DFT results

[vdW-DF-C09] Ba₂CuO₆Sc₂ in I4/mmm: computed band gap = 0.00 eV
[PET-OMAD-S (machine-learned potential)] theta-Al₂O₃, under uniaxial strain of -2% in the [001] direction: volume = 9.4 Å³/atom; vs experimental value: unstrained Al2O3 (C2/m): volume = 9.37 Å³/atom (diffraction)
[r2SCAN] ordered Mg₀.₅Zn₀.₅Se in Cm: volume = 24.5 Å³/atom
[mBJ] ferroelectric LiNbO3 in R3c (remark: doubtful): hole mass (harmonic mean over directions) = 2.512 m_e
[PET-OMat-S (machine-learned potential)] CaHfMn4Si4 in C2/m (remark: without LO-TO splitting): top optical phonon = 443 cm-1
[PBE] ordered Mg₀.₅Zn₀.₅SiN₂ in P2₁, under uniaxial strain of -4.5% in the [001] direction: lattice constant a = 5.371 Å, lattice constant b = 5.106 Å, lattice constant c = 6.109 Å, density = 4.002 g/cm³, mean distance to the nearest neighbour = 1.815 Å, shortest distance from Si to its first shell of neighbours = 1.732 Å
[rev-vdW-DF2] Al₅CuNi₃Ru in P4mm: density of states within about 0.2 eV of the Fermi level = 0.329 states/eV per atom
[PBEsol] cubic CNb: bulk modulus = 322 GPa; vs experimental value: bulk modulus = 320 GPa (298 K, isothermal)
[PBEsol] N₂NbV in P4/mmm: density = 7.418 g/cm³, mean distance to the nearest neighbour = 2.119 Å, lattice constant a = 3.013 Å, lattice constant c = 4.238 Å, mean distance from the Nb site to its 6 nearest neighbours = 2.127 Å
[PBEsol] BiRuO3 in Pm-3m: density of states within about 0.2 eV of the Fermi level = 0.736 states/eV per atom, spin polarisation near the Fermi level = -40.52 %, largest spin moment on one atom = 0.665 μB
[PBE] Al₆Cu₂Mn₃Pt in P2/m, at 4.5 GPa: volume = 13.1 Å³/atom
[PBEsol] HfN₃NbZr in I4mm, +1% isotropic strain within the (001) plane: density of states within about 0.2 eV of the Fermi level = 0.387 states/eV per atom, energy relative to the unstrained cell = 4.628 meV/atom, mean in-plane stress, positive in tension = 6.909 GPa
[WC] ordered Mg₀.₅Cd₀.₅Al₂O₄ in F-43m: volume = 10.1 Å³/atom
[HSE06@PBE] La₃O₆Y in R-3, -2% isotropic strain within the (0001) plane: computed smallest direct gap = 5.637 eV
[PBE] BrCsHTl in P4mm: energy of formation = -0.64 eV/atom
[LDA] ordered Al₀.₅In₀.₅GaZnO₄ in Pm, under uniaxial strain of -1.5% in the [100] direction (remark: doubtful): hole mass (harmonic mean over directions) = 1.149 m_e